r2SCAN+SOC gives Np (space group P4/nmm, No. 129) (+3.6% biaxial (001) strain at constant perpendicular cell length) a mean density of states in a window of roughly ±0.2 eV centred on EF of 2.881 states/eV per atom, a ⟨vF⟩ of 1.457 10⁵ m/s, a strain energy of 76.20 meV atom⁻¹ and an average in-plane stress (tensile positive) of 15.89 GPa. SevenNet-0 (machine-learned potential) predicts that Mo2Ru7Co3 (space group Pm, No. 6) has an enthalpy of formation of 0.06 eV/atom. r2SCAN predicts that Y3Sc2SiTe5 (space group C2/m) (+1.6% biaxial strain in the (010) plane) has an average volume per atom of 30.5 Å³/atom. PBEsol predicts that Hf2NiAl3 (space group R-3m, No. 166) has an average volume per atom of 15.9 Å³/atom. HSE06 gives Li6PO5I (space group F-43m, No. 216) an average volume per atom of 11.4 Å³/atom. PBEsol+DMFT gives V2SnPt2S10 (space group Cm, No. 8) (in the unit cell of V2SnPt2Se10) a highest long-lived on-site d-electron moment in the paramagnetic (PM) phase of 1.444 μB, a maximum short-time (τ = 0) d-shell moment of 2.106 μB and a quasiparticle mass enhancement 1/Z of 2.405. r2SCAN predicts that Bi6In2N (space group Fm-3m, No. 225) has a lowest ω_opt(Γ) (< 0 if imaginary) of -182.7 cm⁻¹. r2SCAN predicts that YNi4B (space group P6/mmm, No. 191) (pressure: 10 GPa) has a computed energy gap of 0.00 eV. In the lab, YNi4B (P6/mmm) at ambient pressure shows a band gap of 0 eV (a metal, no gap). BEEF-vdW gives NiAs-type TiSe (space group P6_3/mmc, No. 194) an average volume per atom of 17.4 Å³/atom. In the lab, it shows a volume of 17.06 Å³/atom (diffraction). AM05 predicts that CdSiO3 (space group P21/c) (remark: doubtful) has an orientationally averaged effective hole mass (harmonic average) of 3.698 m_0. PBEsol predicts that CuMnO2 (space group P-1) (-2% biaxial strain in the (001) plane) has a total magnetic moment per atom of 0.00 μ_B/atom. PET-OMat-S (machine-learned potential) gives BiTe (space group Fm-3m, No. 225) ((001) plane strained biaxially by -0.75%) an average volume per atom of 34.0 Å³/atom. In experiments on unstrained BiTe (Fm-3m), the volume is 33.85 Å³/atom (diffraction). r2SCAN+rVV10 predicts that W3Pb (space group Pm-3n, No. 223) ((111) plane strained biaxially by +0.5%) has a mean density of states in a window of roughly ±0.2 eV centred on EF of 0.556 states/eV per atom, a strain energy of 0.828 meV atom⁻¹ and an average in-plane stress (tensile positive) of 1.571 GPa. PET-OMat-S (machine-learned potential) gives Co2B (space group I4/mcm, No. 140) (uniaxial strain ∥ [110]: -1%) an average volume per atom of 8.6 Å³/atom. When unstrained Co2B (I4/mcm) is measured, the volume is 8.85 Å³/atom (diffraction). r2SCAN predicts that Ni3C (space group P6_322, No. 182) ((10-10) plane strained biaxially by +0.75%) has an average volume per atom of 9.6 Å³/atom. r2SCAN gives Y6ScGaN8 (space group P2/m) an average volume per atom of 13.6 Å³/atom.